DFT results

With DFT-r2SCAN, we obtain for GaCr (Pm$\bar{3}$m, cubic) (+1.6% uniaxial strain along [111]) a cell volume per atom of 14.9 Å^3/atom. Experimentally, unstrained GaCr (R-3m) has a volume of 13.78 Å³/atom (diffraction). With r2SCAN+rVV10, we obtain for C$_3$H$_{20}$N$_4$S$_{10}$ (Fmm2, orthorhombic) a m$_e$* of 0.99 mₑ. Calculations on IrCo$_5$Ti$_6$ (Immm, orthorhombic) with DFT-PBEsol yield a cell volume per atom of 13.1 Å^3/atom. Calculations on Ti6C (P-31m) with r2SCAN+SOC yield an E$_{form}$ of -0.28 eV per atom. Calculations on Ru$_4$Pt$_5$Rh (P4/mmm, tetragonal) with DFT-PBEsol yield an elastic constant C$_{44}$ of 205.2 GPa, a VRH Poisson's ratio of 0.280, a longitudinal sound velocity v$_l$ (polycrystalline) of 5.505 km s⁻¹, a shear sound speed (polycrystalline) of 3.042 km s⁻¹ and a θ$_D$^el of 417.1 K. With DFT (LDA), we obtain for PdSnTeSe3 (P21) (-1% uniaxial strain along [010]) (remark: doubtful: the gap is so narrow that the bands may be crossed or inverted) a theoretical band gap of 0.14 eV. With DFT-HSE06, we obtain for BiOsBa$_2$O$_6$ (R$\bar{3}$, rhombohedral) (remark: doubtful: it includes the strain energy of another functional's geometry) an E$_{form}$ of -1.88 eV per atom. Calculations on C8H6N2O2S4 (P-1) (at 1 GPa) with HISS yield a m$_e$* of 0.94 mₑ. Calculations on TiSnS4 (I-4) with PET-MAD-S 1.6+D3(BJ) (machine-learned potential) yield a cell volume per atom of 25.7 Å^3/atom. With DFT-r2SCAN, we obtain for WZr$_4$C$_4$ (I4/m, tetragonal) a crystallographic density D$_x$ of 8.053 g/cm³, an avg. NN distance r$_{NN}$ of 2.188 Å, an a-axis lattice constant of 7.193 Å, a lattice parameter c of 4.757 Å and an average distance from the W site to its 4 nearest neighbors of 2.178 Å. Calculations on InCuLi$_2$ (F$\bar{4}$3m, cubic) with MACE-MPA-0 (machine-learned potential) yield a longitudinal sound velocity v$_l$ (polycrystalline) of 3.984 km s⁻¹, a shear sound speed (polycrystalline) of 2.326 km s⁻¹ and a θ$_D$^el of 304.9 K. Calculations on SiGeC2 (P3m1) with DFT-HSE06 yield a cell volume per atom of 11.0 Å^3/atom.